Simulation summary

DFT (PBEsol) predicts that Ga3AlP3Sb (P3m1) (remark: without LO-TO splitting) has a highest-frequency Γ mode without LO–TO splitting of 434 cm^-1.

r2SCAN meta-GGA gives BaSrTi2O6 (Amm2) (+2.4% biaxial strain in the (001) plane, other dimensions held) (remark: without LO-TO splitting) a highest-frequency Γ mode without LO–TO splitting of 650 cm^-1.

PBE+D3(BJ) predicts that trigonal Te (+3% [1-100]/[0001] shear strain) (remark: without LO-TO splitting) has a highest-frequency Γ mode without LO–TO splitting of 131 cm^-1. Measurements on unstrained Te (crystalline tellurium, P3121) find a highest zone-centre phonon of 142 cm⁻¹ (Raman scattering).

DFT (PBE) gives InLiY6 (P-6m2) (remark: without LO-TO splitting) a highest-frequency Γ mode without LO–TO splitting of 293 cm^-1.

DFT (PBE) predicts that AlNTi3 (Pm-3m) (remark: without LO-TO splitting) has a highest-frequency Γ mode without LO–TO splitting of 628 cm^-1.

EAM (force field) gives Co3PdPt2 (P4/mmm) (remark: without LO-TO splitting) a highest-frequency Γ mode without LO–TO splitting of 251 cm^-1.

DFT (PBEsol) gives alpha-GeTe ((0001) in-plane biaxial strain of +2%) (remark: without LO-TO splitting) a highest-frequency Γ mode without LO–TO splitting of 107 cm^-1. As measured, unstrained GeTe (rhombohedral ferroelectric, R3m) has a highest zone-centre phonon of 127 cm⁻¹ (Raman scattering).

DFT (PBEsol) predicts that Ag2HgBi (F-43m) (remark: without LO-TO splitting) has a highest-frequency Γ mode without LO–TO splitting of 78 cm^-1.

DFT (PBEsol) predicts that Al2AsSb (P3m1) (remark: without LO-TO splitting) has a highest-frequency Γ mode without LO–TO splitting of 354 cm^-1.

DFT (PBE) gives ErAuAl (F-43m) (remark: without LO-TO splitting) a highest-frequency Γ mode without LO–TO splitting of 174 cm^-1.

DFT (PBEsol) predicts that TlScS2 (P63/mmc) (+1% biaxial strain in the (0001) plane) (remark: without LO-TO splitting) has a highest-frequency Γ mode without LO–TO splitting of 352 cm^-1.

CHGNet 0.3.0+D3(BJ) (machine-learned potential) gives As2In3N (I-4m2) (remark: doubtful: it relaxed to a cell whose proportions differ from the given one's by over 8%; without LO-TO splitting) a highest-frequency Γ mode without LO–TO splitting of 335 cm^-1.

PBE+D3(BJ) gives Sb2Se2Te (R-3m) ((0001) in-plane biaxial strain of +2%, no out-of-plane cell relaxation) (remark: without LO-TO splitting) a highest-frequency Γ mode without LO–TO splitting of 183 cm^-1.

DFT (PBEsol) gives Al5As3P2 (I-4m2) ([100] axis strained uniaxially by +1%) (remark: without LO-TO splitting) a highest-frequency Γ mode without LO–TO splitting of 441 cm^-1.

MACE-MPA-0 (machine-learned potential) predicts that Ca3HfO7Ti (I4mm) (remark: without LO-TO splitting) has a highest-frequency Γ mode without LO–TO splitting of 764 cm^-1.

SevenNet-l3i5 (machine-learned potential) gives Mg3Ni8Pd (P-4m2) (remark: without LO-TO splitting) a highest-frequency Γ mode without LO–TO splitting of 346 cm^-1.

PET-OMat-S (machine-learned potential) gives GaAl4P5 (R3m) (remark: without LO-TO splitting) a highest-frequency Γ mode without LO–TO splitting of 466 cm^-1.

PET-OMat-S (machine-learned potential) gives Sr2TiMnO6 (P4/mmm) (remark: not the ground state; without LO-TO splitting) a highest-frequency Γ mode without LO–TO splitting of 656 cm^-1.

DFT (PBEsol) gives stannite-type Cu2Se4SnZn (at 6 GPa) (remark: without LO-TO splitting) a highest-frequency Γ mode without LO–TO splitting of 256 cm^-1. As measured, Cu2Se4SnZn (I-4) at ambient pressure has a highest zone-centre phonon of 236 cm⁻¹ (powder, Raman).

MACE-MPA-0 (machine-learned potential) gives FeMnSi4 (I422) (remark: without LO-TO splitting) a highest-frequency Γ mode without LO–TO splitting of 340 cm^-1.

AM05 predicts that B2 CuPd (Pm-3m) ((001) in-plane biaxial strain of +2%, no out-of-plane cell relaxation) (remark: without LO-TO splitting) has a highest-frequency Γ mode without LO–TO splitting of 201 cm^-1.

DFT (PBEsol) predicts that cubic O2Zr (Fm-3m) (at 2 GPa) (remark: without LO-TO splitting) has a highest-frequency Γ mode without LO–TO splitting of 573 cm^-1. Measurements on O2Zr (monoclinic, P21/c) at ambient pressure find a highest zone-centre phonon of 757 cm⁻¹ (highest Raman-active mode, Raman spectroscopy).

PBE+D3(BJ) gives AlPS4 (P-42c) ((001) in-plane biaxial strain of +2.4%) (remark: without LO-TO splitting) a highest-frequency Γ mode without LO–TO splitting of 571 cm^-1.

DFT (PBEsol) gives antifluorite Na2O ((110) in-plane biaxial strain of +2.4%) (remark: without LO-TO splitting) a highest-frequency Γ mode without LO–TO splitting of 282 cm^-1.